Task: estimate the DFT-PBE result for Li4H3O3Br (P21/m) (remark: without LO-TO splitting).
Answer: highest zone-center phonon 3670 cm⁻¹

Q: What does DFT-PBE give for trigonal Ga2PAs (P3m1) (remark: without LO-TO splitting)?
A: The highest zone-center phonon is 353 cm⁻¹.

Task: estimate the DFT-PBEsol result for hexagonal TaPbS2 (P6_3/mmc) (remark: without LO-TO splitting).
Answer: highest zone-center phonon 397 cm⁻¹

Q: What does DFT-PBEsol give for a freestanding sheet of CdI2 (cadmium diiodide) (-3% in-plane biaxial strain) (remark: without LO-TO splitting)?
A: The highest zone-center phonon is 157 cm⁻¹.

Task: estimate the r2SCAN+rVV10 result for tolbachite (copper dichloride) (remark: without LO-TO splitting).
Answer: highest zone-center phonon 304 cm⁻¹

Q: What does DFT-PBE give for hexagonal trirubidium arsenide (+1% (0001) biaxial strain) (remark: without LO-TO splitting)?
A: The highest zone-center phonon is 96 cm⁻¹.

Task: estimate the DFT-PBE result for rhombohedral PbGeSSe (R3m) (in the unit cell of PbSnSSe) (remark: without LO-TO splitting).
Answer: highest zone-center phonon 188 cm⁻¹

When unstrained CuCl (F-43m) is measured, the highest zone-centre phonon is 173 cm⁻¹ (single crystal, 80 K, Raman).
Task: estimate the PET-OMAD-S+D3(BJ) (machine-learned potential) result for nantokite (copper monochloride) (under uniaxial strain of +3% in the [110] direction) (remark: without LO-TO splitting).
Answer: highest zone-center phonon 202 cm⁻¹

Task: estimate the DFT (LDA) result for cubic Ga4PN3 (P-43m) (remark: without LO-TO splitting).
Answer: highest zone-center phonon 568 cm⁻¹

Q: What does DFT-PBE give for cubic CdTaO3 (Pm-3m) (remark: without LO-TO splitting)?
A: The highest zone-center phonon is 517 cm⁻¹.

Task: estimate the PET-OMat-S (machine-learned potential) result for orthorhombic CaMgMn2Bi4 (Pmm2) (remark: without LO-TO splitting).
Answer: highest zone-center phonon 170 cm⁻¹

Task: estimate the MACE-MPA-0 (machine-learned potential) result for Hf3Si3N8 (P-6) (remark: without LO-TO splitting).
Answer: highest zone-center phonon 788 cm⁻¹

In the lab, unstrained TiO2 (rutile, P42/mnm) shows a highest zone-centre phonon of 24.78 THz, or 826.6 cm⁻¹ (B2g mode, Raman scattering).
Task: estimate the DFT-PBEsol result for orthorhombic TiO2 (titanium(IV) oxide) (Pbcn) (in the unit cell of SnO2) (remark: without LO-TO splitting).
Answer: highest zone-center phonon 700 cm⁻¹

Task: estimate the SevenNet-0 (machine-learned potential) result for GaZnInO4 (R3m) (on the lattice of GaCdInO4) (remark: without LO-TO splitting).
Answer: highest zone-center phonon 506 cm⁻¹

Task: estimate the PET-MAD-S 1.6 (machine-learned potential) result for tetragonal CuZn2ScS4 (I-42m) (remark: without LO-TO splitting).
Answer: highest zone-center phonon 363 cm⁻¹

Task: estimate the PET-OMAD-S (machine-learned potential) result for L12 Pd3Au (Pm-3m) (remark: without LO-TO splitting).
Answer: highest zone-center phonon 209 cm⁻¹